DFT results

Compound, Space group, System, Theory, Remark, Result, experimental value
zinc-blende ZnTe, -, -, PBE+D3(BJ), without LO-TO splitting, top zone-centre optical mode 182 1/cm, "highest zone-centre phonon = 177 cm⁻¹ (zinc blende, single crystal, 300 K, off-resonance Raman)"
Ga3In2Hf3, "P-6m2, hexagonal", -, LDA, -, volume per atom 19.2 Å³/atom, -
C15 ZrZn2, Fd-3m, -1% uniaxial strain along [001], optB88-vdW, -, volume per atom 16.3 Å³/atom, unstrained ZrZn2 (Fd-3m): volume = 16.86 Å³/atom (diffraction)
iron orthotantalate, "F222, orthorhombic", -, HSE, -, calculated bandgap 3.45 eV, -
AlBa2SbO6, "P4/mmm, tetragonal", -, r²SCAN, -, volume per atom 12.9 Å³/atom, -
MgBaNa2P2O8, "P-3, trigonal", "(0001) biaxial strain, ε = -0.75%", GGA-PBE, without LO-TO splitting, top zone-centre optical mode 1072 1/cm, -
orthorhombic BaCl2, Pnma, -, GGA-PBEsol, -, volume per atom 28.3 Å³/atom, volume = 29.24 Å³/atom (diffraction)
cubic CsPbBr3, Pm-3m, -, GGA-PBEsol, -, calculated Eg^dir 1.234 eV, -
fluorite cadmium difluoride, -, -, r²SCAN+D4, -, calculated Eg^dir 4.322 eV, smallest direct gap = 8.7 eV
Al2In4As3Sb3, "P3m1, trigonal", uniaxial strain ε = -0.8% along [11-20], GGA-PBEsol, -, lattice constant a 4.380 Å; c lattice constant 21.44 Å; density 5.172 g/cm^3; average nearest-neighbor distance ⟨dNN⟩ 2.628 Å; shortest Sb–neighbor distance in the first coordination shell 2.662 Å; longest center-to-vertex distance in the Sb coordination polyhedron 2.832 Å, -
GaAl2InO6, "R3, rhombohedral", "(0001) biaxial strain, ε = +1%", GGA-PBE, -, electron effective mass m* 0.29 m₀, -
ordered Si0.5Sn0.5, "Pmma, orthorhombic", "(100) biaxial strain, ε = -1.2%", HSE, -, calculated bandgap 0.16 eV, -
layered lithium nickel dioxide, -, +3.6% biaxial (0001) strain at constant perpendicular cell length, GGA-PBEsol, -, calculated bandgap 0.00 eV, unstrained LiNiO2 (R-3m): band gap = 0.4 eV (powder)
FeMn, "P4/mmm, tetragonal", "(100) biaxial strain, ε = -3%", GGA-PBEsol, doubtful, min. optical phonon freq. at Γ (imag. as negative) 168.8 1/cm, -
CuZnO2, "P4mm, tetragonal", -, AM05, -, electronic DOS in a window of about ±0.2 eV centered on the Fermi energy 0.228 states/eV per atom; Fermi-surface average of vF 5.308 10⁵ m/s, -
RuAg2Co3, P3m1, -, GGA-PBE, -, net magnetization 0.78 Bohr magnetons per atom, -